First-principles data

[vdW-DF2] tetragonal SnSe₂ (I-42d), -3% axial strain in the [110] direction (remark: doubtful: it relaxed to a cell whose proportions differ from the given one's by over 8%): computed direct band gap = 0.521 eV [measured: unstrained SnSe2 (P-3m1): smallest direct gap 1.62 eV (optical measurement)]
[HSE06+D3] Li2H6PtO6 (P-3), -2.25% biaxial strain in the (0001) plane, other dimensions held: computed direct band gap = 4.644 eV, strain energy Es = 4.278 meV per atom, average in-plane normal stress (+ tensile, − compressive) = -3.568 GPa
[hybrid DFT (HSE06)] orthorhombic BeCdSSe (Pmn2₁): computed direct band gap = 2.984 eV
[r2SCANh] orthorhombic GeSn₃O₈ (Pmmm), keeping the HfSn₃O₈ lattice: computed direct band gap = 1.690 eV
[GW (G₀W₀@HSE06)] tetragonal Ca₂KRbP₂ (P4mm): computed direct band gap = 3.031 eV
[DSH] Ba2Ag2S2Se (C2/m), +3% biaxial strain in the (001) plane: computed direct band gap = 2.591 eV
[TM] rhombohedral AlGa₂LuO₆ (R-3): computed direct band gap = 3.479 eV
[hybrid DFT (HSE06)] TiPtO4 (I41md), on the lattice of SnPtO4: computed direct band gap = 2.173 eV
[DFT (r2SCAN)] tetragonal PtS (P4₂/m), -1.5% axial strain in the [110] direction: computed direct band gap = 0.494 eV [measured: unstrained PtS (P42/mmc): optical gap 1.4 eV (at an unstated temperature, by diffuse reflectance)]
[hybrid DFT (HSE06)] monoclinic ZrSrP₂O₈ (C2/m): computed direct band gap = 5.913 eV
[DD-RSH-CAM] rhombohedral Sc₂S₃ (R-3): computed direct band gap = 3.273 eV [measured: Sc2S3 (Fddd): band gap 2.8 eV]
[hybrid DFT (HSE06)] orthorhombic KLaSrSSe₂ (Cmcm): computed direct band gap = 3.187 eV
[PBEsol+D3] InBPSb (R3m): computed direct band gap = 0.711 eV
[WC] Sr2LaTaO6 (C2/m): computed direct band gap = 3.892 eV
[M08-SO] chalcopyrite SnZnAs₂ (I-42d), -1.6% axial strain in the [001] direction: computed direct band gap = 1.897 eV [measured: unstrained SnZnAs2 (I-42d): band gap 0.73 eV]
[hybrid DFT (HSE06)] trigonal SnGe₅ (P3m1), external pressure of 6 GPa (remark: doubtful): computed direct band gap = 0.307 eV
[DD-r2SCANH] monoclinic InSrS₂Cl (C2/m), keeping the SrBiS₂Cl lattice: computed direct band gap = 3.112 eV
[DFT (r2SCAN)] orthorhombic Al₃NP₂ (Imm2): computed direct band gap = 0.686 eV
[revTPSS] tetragonal AgNaS (P4/nmm): computed direct band gap = 0.403 eV
[DFT (r2SCAN)] tetragonal CdMgGe₂P₄ (I-4): computed direct band gap = 1.796 eV
[hybrid DFT (HSE06)] rhombohedral GeTe, -0.5% axial strain in the [1-100] direction: computed direct band gap = 1.032 eV, strain energy Es = 0.155 meV per atom, σ (uniaxial, tension positive) = -0.355 GPa
[vdW-DF-cx] cubic Li₃N (Pm-3m), +1% axial strain in the [001] direction: computed direct band gap = 1.458 eV
[hybrid DFT (HSE06)] rhombohedral Zn₄CdS₅ (R3m): computed direct band gap = 2.743 eV [measured: Zn4CdS5 (alloy, F-43m): band gap 3.25 eV (film, 190 nm, optical absorption)]
[PBE0-1/3] monoclinic PbSnMg₂S₂Se₂ (Cm): computed direct band gap = 2.952 eV